Simulation summary

crystal; symmetry; system; functional; remark; maximum zone-center phonon frequency (no LO-TO splitting) [cm-1]; experiment
Sb2 Sc3; R3̄m; -; DFT-HSE06; without LO-TO splitting; 294; -
Be4 Cd1 S1 Se4; I4̄m2; -; DFT-r2SCAN; without LO-TO splitting; 589; -
1T-NbTe₂; -; at p = 2 GPa; BEEF-vdW; without LO-TO splitting; 258; NbTe2 (monoclinic distorted 1T, C2/m) at ambient pressure: highest zone-centre phonon = 254.1 cm⁻¹ (Raman spectroscopy)
Ag2 Au3 Cu1; C2/m; +1.5% strain applied along the [010] axis; EAM (force field); without LO-TO splitting; 167; -
Al4Te3SeAt4; P1; at 1 GPa; rVV10; without LO-TO splitting; 366; -
KRbAg2ZrTe4; P2; -; SevenNet-l3i5 (machine-learned potential); without LO-TO splitting; 214; -
Cd4 Sn1 Te5; Immm; using the Pb₄SnTe₅ cell parameters; PET-OMAD-S (machine-learned potential); without LO-TO splitting; 91; -
C4 Hf1 Si1 Ti2; P3m1; (0001)-plane biaxial strain: +1.6%; DFT-r2SCAN; without LO-TO splitting; 819; -
vacancy-ordered double perovskite Cs₂HfI₆; -; -; DFT (LDA); without LO-TO splitting; 157; -
As1 B4 P1 Sb2; R3m; -0.5% strain applied along the [112̄0] axis; DFT-PBEsol; without LO-TO splitting; 761; -
MgCuP; P4/nmm; -; DFT-PBEsol; without LO-TO splitting; 344; -
CaHgSe2; R-3m; -; AM05; without LO-TO splitting; 188; -
InAl2NSb2; Cm; -; SevenNet-0 (machine-learned potential); without LO-TO splitting; 618; -
Cd1 Pb3 Te4; Pmmm; (001)-plane biaxial strain: -1%; PET-OMAD-S (machine-learned potential); without LO-TO splitting; 115; -
ordered CaSe₀.₂₅Te₀.₇₅; Cmmm; +3% strain applied along the [010] axis; DFT-PBEsol; without LO-TO splitting; 236; -
Cr1 Fe2 Pd2; I4/mmm; at p = 3 GPa; PET-OMat-S (machine-learned potential); without LO-TO splitting; 257; -
Ca1 Cd1 O1 Se1; P6₃mc; -; MACE-MPA-0 (machine-learned potential); without LO-TO splitting; 508; -
Pt1 S1 Se1; C2/m; -; r2SCAN+rVV10; without LO-TO splitting; 337; -
Cd1 Cu4 Sc1; F4̄3m; +2.4% biaxial strain parallel to (110), zero out-of-plane strain; DFT-PBEsol; without LO-TO splitting; 285; -
Bi1 Mn4 Ni4 Sb3; P4̄3m; -; DFT-PBEsol; without LO-TO splitting; 244; -
Cu1 O3 Se1; P1̄; at p = 4 GPa; r2SCAN+D3(BJ); "not the ground state; without LO-TO splitting"; 822; -
In3 Ru1; P4₂/mnm; (110)-plane biaxial strain: -2.4%; DFT-PBEsol; without LO-TO splitting; 274; -
As2 Ba1 La1 Ni2; P3̄m1; -; DFT-r2SCAN; without LO-TO splitting; 228; -
Cd2SrS3; Immm; -; DFT-HSE06; without LO-TO splitting; 273; -
HfTa3CN3; Pm-3m; -; DFT-PBEsol; without LO-TO splitting; 589; -
Ag1 F6 Sb1; R3̄; at p = 3 GPa; DFT-HSE06; without LO-TO splitting; 654; -
Al1 Pt2 Sr1 Ti1; I4̄m2; -; DFT-PBEsol; without LO-TO splitting; 309; -
InAl3P3As; Pm; on the lattice of GaAl3P3As; DFT-PBEsol; without LO-TO splitting; 468; -
zinc-blende SiGe; F-43m; -; DFT-PBEsol; without LO-TO splitting; 406; Si0.5Ge0.5 (diamond-type random alloy, Fd-3m): highest zone-centre phonon = 490 cm⁻¹ (film, 300 K, Raman scattering)
3R-MoSe₂; -; -3% strain applied along the [112̄0] axis; HSE06+D3; without LO-TO splitting; 374; MoSe2 (2H, P63/mmc): highest zone-centre phonon = 353 cm⁻¹ (few layers, film, 2 layers, 300 K, confocal Raman)
La1 N1 Ru2 Si2; I4/mmm; +3% strain applied along the [110] axis; DFT-r2SCAN; without LO-TO splitting; 981; -
Al4BAs3Sb2; R3m; -; DFT-r2SCAN; without LO-TO splitting; 618; -